{"compound": "Ge2C", "space_group": "I41/amd, no. 141", "system": "(110)-oriented surface, 11.0-Å-thick slab", "method": "r2SCAN+rVV10", "theoretical band gap [eV]": 0.00}
{"compound": "Hf4TaN4", "space_group": "I4/m, no. 87", "system": "(001)-oriented surface, 6.8-Å-thick slab", "method": "HSE06", "theoretical band gap [eV]": 0.00}
{"compound": "LaAu2", "space_group": "Imma, no. 74", "system": "(110)-oriented surface, 5.9-Å-thick slab", "method": "HSE06", "theoretical band gap [eV]": 0.00}
{"compound": "LaY5Al4", "space_group": "P4/mmm", "system": "(110) surface, 5.0 Å film", "method": "HSE06", "theoretical band gap [eV]": 0.00}
{"compound": "SnHgS2", "space_group": "R-3m, no. 166", "system": "(11-20)-oriented surface, 7.3-Å-thick slab", "method": "PBEsol", "theoretical band gap [eV]": 1.01}
{"compound": "CoPd2PtSe6", "space_group": "R-3, no. 148", "method": "HSE06", "theoretical band gap [eV]": 0.00}
{"compound": "Ga5N2As2Sb", "space_group": "R3m, no. 160", "system": "(11-20)-oriented surface, 5.6-Å-thick slab", "method": "WC", "theoretical band gap [eV]": 0.52}
{"compound": "IrRh2Co4", "space_group": "C2/m, no. 12", "system": "(100)-oriented surface, 12.7-Å-thick slab", "method": "HSE06", "theoretical band gap [eV]": 0.00}
{"compound": "B8 magnesium telluride", "system": "(11-20)-oriented surface, 8.4-Å-thick slab", "method": "HSE12s", "theoretical band gap [eV]": 2.48, "experiment": "bulk MgTe (phase not stated): band gap 3.5 eV (approximate)"}
{"compound": "RbEuS2", "space_group": "R-3m", "system": "(11-20) surface, 6.2 Å film", "method": "PBEsol", "theoretical band gap [eV]": 0.00}
{"compound": "AgHgSI", "space_group": "P212121, no. 19", "method": "HSE06", "theoretical band gap [eV]": 2.55}
{"compound": "nickel(II) chloride (NiCl2)", "space_group": "P63mc, no. 186", "system": "2D sheet, number of layers: 2", "method": "HISS", "theoretical band gap [eV]": 5.09, "experiment": "bulk NiCl2 (R-3m): band gap 4.7 eV"}
{"compound": "Sr2ZnPBi", "space_group": "Cmc21, no. 36", "system": "(110)-oriented surface, 8.5-Å-thick slab", "method": "HSE06", "theoretical band gap [eV]": 0.87}
{"compound": "BaRhPdSb2", "system": "(100) film, about 9 Å thick (on the ordered crystal's own axes), with Ni for the outermost Rh", "method": "LDA", "theoretical band gap [eV]": 0.00}
{"compound": "NbMo3", "space_group": "Fm-3m", "system": "(110) surface, 6.7 Å film", "method": "PBEsol", "theoretical band gap [eV]": 0.00}
{"compound": "Zr2PtGeSi", "space_group": "C2/m, no. 12", "method": "r²SCAN", "theoretical band gap [eV]": 0.00}
{"compound": "SrAg2Te2", "space_group": "I4/mmm, no. 139", "method": "HSE06", "theoretical band gap [eV]": 1.26}
{"compound": "TaNb2Al", "space_group": "P4/mmm", "system": "(110) surface, 11.9 Å film", "method": "LDA", "theoretical band gap [eV]": 0.00}
{"compound": "Ga5P3As2", "space_group": "C2", "system": "(100) surface, 4.4 Å film", "method": "HSE06@PBE", "theoretical band gap [eV]": 0.47, "experiment": "bulk GaAs0.4P0.6 (alloy, F-43m): band gap 2.1 eV (300 K)"}
{"compound": "Nb2VMo", "space_group": "F-43m", "method": "HSE06", "theoretical band gap [eV]": 0.00}
{"compound": "IrCo2", "space_group": "P-6m2, no. 187", "method": "PBEsol+DMFT", "remark": "not the ground state", "theoretical band gap [eV]": 0.00}
{"compound": "In2S2Se", "space_group": "R-3m", "system": "sheet, 1 layer", "method": "HSEsol", "theoretical band gap [eV]": 1.30}
{"compound": "KLiZnTe2", "space_group": "C2/m, no. 12", "system": "(100)-oriented surface, 12.0-Å-thick slab", "method": "HSE12", "theoretical band gap [eV]": 2.64}
{"compound": "Sr2PtAl", "space_group": "R3m, no. 160", "system": "(11-20)-oriented surface, 6.5-Å-thick slab", "method": "HSE06", "theoretical band gap [eV]": 0.00}